Simulation summary

ordered Cd0.25Zn0.75Se (space group Pm, no. 6) / GW (G₀W₀@HSE06) / theoretical energy gap: 2.50 eV [measured: Cd0.25Zn0.75Se (alloy, F-43m): band gap 2.46 eV (film, 15 K, photoluminescence)]